compound  symmetry  case  functional  remark  result  measured
TaMoS2Te2  P-6m2  neutral S vacancy, 24-atom cell, from the pure elements  PBE  doubtful: it includes the strain energy of another functional's geometry  formation energy E$_{f}$ 2.82 eV  -
A15 Nb$_{3}$Pt  Pm$\bar{3}$n  -  LDA  -  atomic volume 16.5 Å3/atom  volume = 17.13 Å³/atom (diffraction)
monoclinic Al$_{2}$Ga$_{6}$PAs$_{7}$  Cm  -  MACE-MPA-0 (machine-learned potential)  -  atomic volume 23.2 Å3/atom  -
fcc Au  -  (311) slab, t$_{film}$ = 12.5 Å  PBEsol  doubtful: it includes the strain energy of another functional's geometry  specific surface energy 1.20 J/m²  Au (Fm-3m): mean surface energy = 1.4 J/m² (solid-vapor)
theta-Al$_{2}$O$_{3}$  -  (100) slab, t$_{film}$ = 5.8 Å  LDA  -  electron affinity χ 2.75 eV  Al2O3 (phase not stated): electron affinity = 1.35 eV
cubic GaAl$_{3}$N$_{4}$  P$\bar{4}$3m  Pb dopant on an Al site, 1/12 substitution  PBEsol  -  ΔE$_{sub}$ 6.28 eV  -
monoclinic In$_{2}$GaAl$_{2}$P$_{5}$  Cm  neutral P vacancy (site 1 of 5), simulation box of 30 atoms  r2SCAN  doubtful: the moment doesn't fit the electron count, so bands are partly filled on this k-mesh  calculated largest energy gap near the Fermi level 0.275 eV; calculated gap between the highest occupied and lowest unoccupied levels 0.000 eV  -
monoclinic W$_{2}$PN$_{3}$  Cm  -  PBEsol  doubtful  ⟨ε$_{∞}$⟩ 16.09; direction-averaged n(0) 4.012  -